Computed values

Ba2ZnS3 (space group Pnma), -1.5% biaxial strain in the (001) plane, other dimensions held; WC; calculated E_g 1.88 eV; vs experiment: unstrained Ba2ZnS3 (Pnma): band gap 3.18 eV (powder, optical absorption spectrum)
CoB (space group Pnma), +1% uniaxial strain along [100]; LDA; calculated E_g 0.00 eV; vs experiment: unstrained CoB (Pnma): band gap 0 eV (a metal, no gap)
PbRuO3 (space group Pm-3m); HSEsol; calculated E_g 0.00 eV
ordered CdS0.5Se0.5 (space group P-4m2), -1.5% biaxial strain in the (110) plane; mBJ; calculated E_g 2.09 eV
MoSeTe (space group P-6m2), -2% biaxial strain in the (0001) plane; optB88-vdW; calculated E_g 0.44 eV
CoPtAl2 (space group P4/mmm), on the lattice of CoNiAl2; LDA (VWN); calculated E_g 0.00 eV
K2S (space group Fm-3m); PW91; calculated E_g 2.61 eV
wurtzite ZnO (space group P63mc); HSE06+D3(BJ)-ATM; calculated E_g 2.53 eV; vs experiment: band gap 3.2 eV (bulk)
zinc-blende GaSb (space group F-43m); HSE06; calculated E_g 0.68 eV; vs experiment: band gap 0.67 eV
PbSrFeBiO6 (space group F-43m); PBE (remark: not the ground state); calculated E_g 0.00 eV
ordered Sn0.75Ge0.25O2 (space group Pmmm); PBEsol; calculated E_g 0.71 eV
WMoSSe3 (space group P3m1), -1% biaxial strain in the (0001) plane; GLLB-SC; calculated E_g 1.20 eV
low cristobalite (SiO2); HSE06@PBE; calculated E_g 7.41 eV; vs experiment: SiO2 (quartz, P3121): band gap 9.0 eV (approximate)
Ga2GeSiO7 (space group Cm); PBE0@PBE; calculated E_g 5.37 eV
MnSnCl6 (space group R3), +3% biaxial strain in the (0001) plane, other dimensions held; HSE06; calculated E_g 3.17 eV
HfWS3Se (space group P3m1), on the lattice of ReWS3Se; LDA; calculated E_g 0.00 eV
Hf4CoCu (space group C2/m), -0.75% uniaxial strain along [010]; PBE; calculated E_g 0.00 eV
GeSc2Te4 (space group F222); PBE0; calculated E_g 1.42 eV
ordered ZnS0.5Se0.5 (space group P3m1), +2% biaxial strain in the (0001) plane; mBJ; calculated E_g 2.98 eV
GeBiSbS4, two-dimensional structure; PBE (remark: doubtful: so small a gap may close between the k-points); calculated E_g 0.06 eV
ordered Ge0.5Si0.5O2 (space group P63); r²SCAN; calculated E_g 5.11 eV
ordered Ge0.25Si0.75O2 (space group Immm); HSE06; calculated E_g 6.01 eV
GaAl2As3 (space group I-4m2), +2% uniaxial strain along [001]; GW (G₀W₀@PBE); calculated E_g 1.89 eV
MgSn5O6 (space group Cm), +2.4% uniaxial strain along [010], other dimensions held; HSE06+D3(BJ); calculated E_g 1.99 eV